First-principles data

With MACE-MPA-0 (machine-learned potential), we obtain for Ag₂CuSn₃ in P6₃/mmc an elastic stiffness constant C44 of 20.68 GPa and a Poisson's ratio (Hill) of 0.406.
Calculations on Pb₄C₃Ge in P4̄m2 with PET-OMAD-S (machine-learned potential) yield an elastic stiffness constant C44 of 39.08 GPa.
With PET-OMat-S (machine-learned potential), we obtain for Ru₂PtNi₂Si₁₀ in R3m an elastic stiffness constant C44 of 34.24 GPa, a Poisson's ratio (Hill) of 0.398, a polycrystalline longitudinal elastic wave velocity v_l of 5.649 km/s, a polycrystalline shear wave velocity of 2.324 km/s and a Debye temperature from elastic constants of 319.5 K.
Calculations on Cs2Mg3N2Se in P6/mmm with MACE-MPA-0 (machine-learned potential) yield an elastic stiffness constant C44 of 1.86 GPa.
Calculations on InGaSe₂ in R3m with DFT (LDA) yield an elastic stiffness constant C44 of 10.93 GPa.
Calculations on NiCoIrAl₃ in P4mm with PET-OMat-S (machine-learned potential) yield an elastic stiffness constant C44 of 121.7 GPa.
With PET-MAD-S 1.6 (machine-learned potential), we obtain for Ga₃AlN₃P in P3m1 an elastic stiffness constant C44 of 67.50 GPa.
With PET-MAD-S 1.6 (machine-learned potential), we obtain for Hg₂AsBr in P3m1 an elastic stiffness constant C44 of 3.75 GPa, a Poisson's ratio (Hill) of 0.391, a polycrystalline longitudinal elastic wave velocity v_l of 2.408 km/s, a polycrystalline shear wave velocity of 1.017 km/s and a Debye temperature from elastic constants of 107.9 K.
Calculations on Be₃MgO₄ in I4̄2m with MACE-MPA-0 (machine-learned potential) yield an elastic stiffness constant C44 of 134.1 GPa, a Poisson's ratio (Hill) of 0.266, a polycrystalline longitudinal elastic wave velocity v_l of 10.13 km/s, a polycrystalline shear wave velocity of 5.720 km/s and a Debye temperature from elastic constants of 939.6 K.
With MACE-MPA-0 (machine-learned potential), we obtain for Pb₃SnTi₂O₉ in P4mm an elastic stiffness constant C44 of 24.14 GPa, a Poisson's ratio (Hill) of 0.292, a polycrystalline longitudinal elastic wave velocity v_l of 3.927 km/s, a polycrystalline shear wave velocity of 2.130 km/s and a Debye temperature from elastic constants of 289.2 K.
Calculations on MgPbS₂ in P4/mmm with DFT-PBEsol yield an elastic stiffness constant C44 of 25.45 GPa, a Poisson's ratio (Hill) of 0.258, a polycrystalline longitudinal elastic wave velocity v_l of 4.553 km/s, a polycrystalline shear wave velocity of 2.599 km/s and a Debye temperature from elastic constants of 306.1 K.
Calculations on Ba₂HgZnO₄ in P4/mmm with MACE-MPA-0 (machine-learned potential) yield an elastic stiffness constant C44 of 14.54 GPa, a Poisson's ratio (Hill) of 0.310, a polycrystalline longitudinal elastic wave velocity v_l of 3.657 km/s, a polycrystalline shear wave velocity of 1.918 km/s and a Debye temperature from elastic constants of 237.7 K.
Calculations on ThCo₂H₂ in P6/mmm with SevenNet-0 (machine-learned potential) yield an elastic stiffness constant C44 of 18.43 GPa, a Poisson's ratio (Hill) of 0.418, a polycrystalline longitudinal elastic wave velocity v_l of 4.012 km/s, a polycrystalline shear wave velocity of 1.508 km/s and a Debye temperature from elastic constants of 224.6 K.
With SevenNet-l3i5+D3(BJ) (machine-learned potential), we obtain for SbY3O6 in R3 an elastic stiffness constant C44 of 45.10 GPa, a Poisson's ratio (Hill) of 0.319, a polycrystalline longitudinal elastic wave velocity v_l of 5.282 km/s, a polycrystalline shear wave velocity of 2.722 km/s and a Debye temperature from elastic constants of 369.4 K.
With MACE-MPA-0 (machine-learned potential), we obtain for V2TaMoP4 in P-6m2 an elastic stiffness constant C44 of 166.7 GPa.
Calculations on rock-salt TiN with AM05 yield an elastic stiffness constant C44 of 165.3 GPa, a Poisson's ratio (Hill) of 0.233, a polycrystalline longitudinal elastic wave velocity v_l of 10.13 km/s, a polycrystalline shear wave velocity of 5.980 km/s and a Debye temperature from elastic constants of 937.9 K. Experimentally, TiN (Fm-3m) has a C44 of 163 GPa (cubic), a Poisson's ratio of 0.19 (cubic), a longitudinal speed of sound of 9.4 km/s (Brillouin scattering), a transverse speed of sound of 5.72 km/s (Brillouin scattering) and a Debye temperature of 636 K (B1, calorimetric, computed per mole of metal atoms only, low-temperature specific heat).
Calculations on K2AgAs in P63/mmc with PET-MAD-S 1.6 (machine-learned potential) yield an elastic stiffness constant C44 of 12.71 GPa.
With PET-MAD-S 1.6 (machine-learned potential), we obtain for In₂GaP₃ in P3m1 (on the lattice of In2GaAs3) an elastic stiffness constant C44 of 30.90 GPa.
With MACE-MPA-0 (machine-learned potential), we obtain for WMoIr₃Al₇ in P312 an elastic stiffness constant C44 of 72.56 GPa, a Poisson's ratio (Hill) of 0.325, a polycrystalline longitudinal elastic wave velocity v_l of 5.182 km/s, a polycrystalline shear wave velocity of 2.639 km/s and a Debye temperature from elastic constants of 359.5 K.
With MACE-MPA-0 (machine-learned potential), we obtain for ScPtNiSi2 in I4mm an elastic stiffness constant C44 of 45.55 GPa.
Calculations on Nb₃P in I4̄2m with PET-OMat-S (machine-learned potential) yield an elastic stiffness constant C44 of 65.77 GPa.
With DFT-PBEsol, we obtain for Pd in Fm3̄m an elastic stiffness constant C44 of 74.76 GPa. Experiment gives it a C44 of 72 GPa (single crystal).
Calculations on Pb₃HfZrNbO₉ in P3m1 with MACE-MPA-0 (machine-learned potential) yield an elastic stiffness constant C44 of 19.30 GPa.
With DFT-PBEsol, we obtain for fluorite-type AuGa₂ an elastic stiffness constant C44 of 26.97 GPa, a Drude ħω_p (rms average over x, y and z) of 7.660 eV, a mean ρ_0 × λ over crystal directions of 10.25 10⁻¹⁶ Ω m², a Poisson's ratio (Hill) of 0.396, a polycrystalline longitudinal elastic wave velocity v_l of 3.414 km/s and a polycrystalline shear wave velocity of 1.417 km/s.
Calculations on GaAl₂Sb₂As in P3m1 with DFT-PBE yield an elastic stiffness constant C44 of 27.88 GPa, a Poisson's ratio (Hill) of 0.252, an empirically estimated Vickers hardness of 4.631 GPa, a polycrystalline longitudinal elastic wave velocity v_l of 4.591 km/s, a polycrystalline shear wave velocity of 2.644 km/s and a Debye temperature from elastic constants of 288.2 K.
With DFT-PBE, we obtain for PtIn₂ in I4/mcm (on the lattice of PtTl2) an elastic stiffness constant C44 of 11.11 GPa, a Poisson's ratio (Hill) of 0.309, a polycrystalline longitudinal elastic wave velocity v_l of 2.706 km/s, a polycrystalline shear wave velocity of 1.424 km/s and a Debye temperature from elastic constants of 165.7 K.
With PET-MAD-S 1.6 (machine-learned potential), we obtain for In₂Al₅P₂As₅ in R3m an elastic stiffness constant C44 of 32.32 GPa, a Poisson's ratio (Hill) of 0.269, an empirically estimated Vickers hardness of 5.520 GPa, a polycrystalline longitudinal elastic wave velocity v_l of 5.369 km/s, a polycrystalline shear wave velocity of 3.019 km/s and a Debye temperature from elastic constants of 348.2 K.
Calculations on In₂AlAs₂Sb in I4̄m2 with DFT-PBE yield an elastic stiffness constant C44 of 32.02 GPa, a Poisson's ratio (Hill) of 0.278, an empirically estimated Vickers hardness of 3.838 GPa, a polycrystalline longitudinal elastic wave velocity v_l of 4.083 km/s, a polycrystalline shear wave velocity of 2.264 km/s and a Debye temperature from elastic constants of 243.0 K.
Calculations on anti-La2O3-type Mg₃Sb₂ with SevenNet-l3i5+D3(BJ) (machine-learned potential) yield an elastic stiffness constant C44 of 16.68 GPa, a Poisson's ratio (Hill) of 0.361, a polycrystalline longitudinal elastic wave velocity v_l of 4.019 km/s, a polycrystalline shear wave velocity of 1.875 km/s and a Debye temperature from elastic constants of 213.6 K. In experiments on Mg3Sb2 (P-3m1), the longitudinal speed of sound is 3.79 km/s, the transverse speed of sound is 1.98 km/s and the Debye temperature is 241 K (single crystal, calorimetric, T^3 term of low-temperature heat capacity).
With PET-OMAD-S (machine-learned potential), we obtain for rutile SnO₂ an elastic stiffness constant C44 of 87.45 GPa, a Poisson's ratio (Hill) of 0.348, a polycrystalline longitudinal elastic wave velocity v_l of 6.211 km/s, a polycrystalline shear wave velocity of 2.995 km/s and a Debye temperature from elastic constants of 435.7 K. In experiments on it, the C44 is 103 GPa (single crystal, ultrasonic pulse superposition), the Poisson's ratio is 0.291 (polycrystal, 293 K), the longitudinal speed of sound is 7.05 km/s, the transverse speed of sound is 3.75 km/s (rutile, polycrystal) and the Debye temperature is 555 K (single crystal, from elastic constants, from ultrasonic elastic constants).
With DFT-PBEsol, we obtain for Ga₄PAs₂Sb in P3m1 an elastic stiffness constant C44 of 31.71 GPa, a Poisson's ratio (Hill) of 0.257, an empirically estimated Vickers hardness of 5.744 GPa, a polycrystalline longitudinal elastic wave velocity v_l of 4.747 km/s, a polycrystalline shear wave velocity of 2.716 km/s and a Debye temperature from elastic constants of 314.1 K.
Calculations on Al₃N₂P in P3m1 with PET-OMat-S (machine-learned potential) yield an elastic stiffness constant C44 of 69.91 GPa, a Poisson's ratio (Hill) of 0.255, an empirically estimated Vickers hardness of 11.36 GPa, a polycrystalline longitudinal elastic wave velocity v_l of 8.908 km/s, a polycrystalline shear wave velocity of 5.109 km/s and a Debye temperature from elastic constants of 710.8 K.